Computed values

OsGe in No. 198
functional: DFT-LDA
volume per atom: 15 Å³ per atom

MoSTe, nanosheet
functional: HSE06@PBE
remark: doubtful
CBM depth below vacuum: 4.4 eV

Rb2AgTaS4 in No. 70, at the lattice parameters of Cs2AgTaS4
functional: HSE06@PBE
calculated smallest valence-to-conduction band gap at the same k-point: 3.684 eV

Cs2K3AgO2Te in No. 115
functional: GGA-PBEsol
remark: doubtful
harmonic mean of the directional hole effective masses: 1.371 mₑ

MgSiO3 in No. 8, +1.5% equibiaxial strain in (100), other strain components zero
functional: rigid-ion Morse (force field)
strain energy per atom: 4.394 meV/atom
mean in-plane stress σ∥ (positive = tensile): 4.463 GPa

Hg2SnSe2Te in No. 139
functional: PET-OMat-S (machine-learned potential)
E_form: -0.1 eV atom⁻¹

Na6PBi in P-6m2
functional: PET-MAD-S 1.6 (machine-learned potential)
remark: without LO-TO splitting
highest phonon wavenumber at q = 0 (without LO–TO splitting): 216 1/cm

rock-salt SnSe in Fm-3m
functional: GGA-PBEsol
aggregate compressional wave velocity VP: 3.999 km/s
transverse wave speed cT in a polycrystalline solid: 2.285 km/s
Debye temperature ΘD from the average sound velocity: 254.6 K
expt.: SnSe (Pnma): transverse speed of sound = 1250 m/s (ultrasonic pulse echo); SnSe (orthorhombic distorted rock salt, Pnma): Debye temperature = 188 K (300 K); SnSe (α, Pnma): longitudinal speed of sound = 2717 m/s

CdZnTe2 in Cm, +3% biaxial strain in the (001) plane, other dimensions held
functional: r2SCAN meta-GGA
⟨dNN⟩: 2.749 Å
minimum first-shell coordination distance d_min of Cd: 2.857 Å
d_max from Cd to its first coordination shell: 2.885 Å

zinc-blende GaP in F-43m
functional: GLLB-SC
calculated bandgap energy: 2.5 eV
expt.: band gap = 2.3 eV (zincblende, 300 K)

Ba2BiTaO6 in No. 123, at the lattice parameters of Sr2BiTaO6
functional: GGA-PBE
remark: doubtful
density of states within about 0.2 eV of the Fermi energy: 0.103 states/eV per atom

Ge2Si3C3Sn2 in No. 160, under biaxial strain of +2% in the (0001) plane
functional: PET-OMat-S (machine-learned potential)
strain energy per atom: 8.781 meV/atom
mean in-plane stress σ∥ (positive = tensile): 3.957 GPa

GaAlWO6 in P-421m
functional: HSE06@PBE
calculated smallest valence-to-conduction band gap at the same k-point: 3.231 eV

cubic LaCoO3 in No. 221
functional: GGA-PBEsol
D_calc: 7.556 g cm⁻³
⟨dNN⟩: 2.047 Å
lattice parameter a: 3.780 Å
mean bond length between the Co site and its 6 nearest neighbours: 1.890 Å
expt.: a = 3.82 Å (diffraction); LaCoO3 (R-3c): density = 7280 kg/m³, or 7.28 g/cm³ (298 K, theoretical density from lattice constants)

BaLaBiH8 in No. 5
functional: MACE-MPA-0 (machine-learned potential)
lowest zone-centre optic mode frequency (negative when imaginary): -730.5 1/cm

ordered In0.8Ga0.2P in No. 119
functional: GGA-PBE
remark: without LO-TO splitting
highest phonon wavenumber at q = 0 (without LO–TO splitting): 332 1/cm